First-principles data

CuTi6Te2 in P-62m by HSEsol+SOC -> theoretical E_gap 0.00 eV
Co2Ge3, (010) film, about 10 Å thick, with Si for the outermost Ge by r2SCAN -> theoretical E_gap 0.00 eV
Bi2SnCd in I-42d by mBEEF -> theoretical E_gap 0.00 eV
FeAsSe(100) in P21/c, 10.7 Å film by HISS -> theoretical E_gap 1.38 eV [experiment: bulk FeAsSe (P21/c): band gap = 0.6 eV (Arrhenius slope of resistivity)]
SnNb2(001) in I4/mmm, 18.1 Å film by HISS -> theoretical E_gap 0.00 eV
In2Se in P21/m by HSEsol -> theoretical E_gap 0.00 eV
NbTa2TiC4 in P4mm by HSE06 -> theoretical E_gap 0.00 eV
NbTa2VC4(11-20) in R-3m, 4.6 Å film by HSE12 -> theoretical E_gap 0.00 eV